| Compound | Symmetry | System | Functional | Remark | Magnetic moment per atom [μ_B/atom] | experiment |
|---|---|---|---|---|---|---|
| Co3 Fe4 Ni1 | I4/mmm, no. 139 | - | r2SCAN | - | 2.3 | - |
| Mn2CoIn | F-43m | +2.4% biaxial strain in the (001) plane | PBEsol | doubtful | 0.4 | unstrained Mn2CoIn (F-43m): saturation moment per atom = 0.475 μB (polycrystal, 5 K, SQUID) |
| Ba1 Cu1 Mn1 Se3 | P2₁/m, no. 11 | - | r2SCAN | - | 0.7 | - |
| L10 PtMn | - | +1% isotropic strain within the (100) plane | HSE06 | - | 0.0 | - |
| CuCo5 | Cmmm | +2.25% biaxial strain in the (100) plane, other dimensions held | r2SCAN | - | 1.6 | - |
| Ca2 O6 Ru1 Sc1 | C2/m, no. 12 | cell parameters taken from Sr₂ScRuO₆ | MGGAC | - | 0.3 | - |
| Ca5 Ir2 Mg1 O12 | P1, no. 1 | - | r2SCAN | - | 0.3 | - |
| Fe2Pd3Ni3 | Pmmm | -3% biaxial strain in the (001) plane, other dimensions held | r2SCAN+rVV10 | - | 1.2 | - |
| Br6 Nb1 V1 | P-31m, no. 162 | cell parameters taken from NbVI₆ | r2SCAN+SOC | - | 0.3 | - |
| Hf2 O8 Ti1 V1 | C222, no. 21 | - | PBEsol | - | 0.1 | - |
| Fe2 Pt1 | P-3m1, no. 164 | external pressure of 20 GPa | r2SCAN | - | 2.2 | - |
| Al7 Co5 Cu2 | Cmmm, no. 65 | - | r2SCAN | - | 0.2 | - |